Simulation summary

We ran PBEsol on a (10-10)-oriented surface of wurtzite gallium monoarsenide (space group P63mc) (13.8 Å film) and found that its avg. NN distance r_NN is 2.439 Å, its separation of the film's two opposite outermost atomic planes is 12.11 Å and its minimum interatomic distance is 2.376 Å.

We ran PET-OMat-S (machine-learned potential) on HfTiN (space group Cmmm) and found that its cell volume per atom is 14.0 Å³ per atom.

When Sb8S6Te5Se (space group Pm) is calculated with r2SCAN+D3(BJ), the heat of formation is -0.23 eV atom⁻¹.

We ran PBEsol on a (11-20)-oriented surface of Ti2Pt2GeSi (space group R3m) (4.2 Å film) and found that its WF is 4.23 eV.

We ran PET-MAD-S 1.6+D3(BJ) (machine-learned potential) on PbZnSeTe (space group R3m) and found that its Hill shear modulus is 11.83 GPa, its Young's modulus E in the Hill approximation is 30.34 GPa, its C11 is 63.60 GPa, its C12 is 22.75 GPa, its C13 is 8.94 GPa and its C33 is 26.20 GPa.

In the lab, bulk SnSb (alloy, R-3m) shows a band gap of 0 eV (metallic, no gap). When a (110)-oriented surface of NaCl-type tin antimonide (4.3 Å film) is calculated with PBEsol, the theoretical band gap is 0.00 eV.

We ran PBE on a (11-20)-oriented surface of delafossite EuCuO2 (3.7 Å film) and found that its maximum atom-resolved spin moment is 6.169 Bohr magnetons.

When a (10-10)-oriented surface of Ga3PAs2 (space group P63mc) (10.2 Å film) is calculated with RPBE (remark: doubtful: it includes the strain energy of another functional's geometry), the surface energy σ is 0.43 J m⁻².

When L10 CuNi is calculated with RPBE (remark: doubtful), the magnetization M is 0.13 Bohr magnetons per atom.

We ran PBEsol on a sheet of Ge4P2BrCl and found that its lattice parameter along the a axis is 3.697 Å, its unit-cell parameter b is 4.443 Å and its thickness excluding van der Waals radii is 8.317 Å.

We ran PBE on a (100)-oriented surface of niobium(IV) oxide (space group C2/m) (12.4 Å film) and found that its surface energy σ is 1.20 J m⁻².

When Ti5Al (space group P-62m) is calculated with PBE, the density of states within about 0.4 eV of the Fermi energy is 1.081 states/eV per atom, the Drude plasma energy ħω_p averaged over directions is 2.620 eV, the unscreened plasma energy in the basal plane is 2.495 eV, the intraband plasma energy for polarisation parallel to the c axis is 2.855 eV, the ⟨ρλ⟩ (orientational average) is 17.39 10⁻¹⁶ Ω m² and the resistivity–mean free path product in the basal plane is 18.68 10⁻¹⁶ Ω m².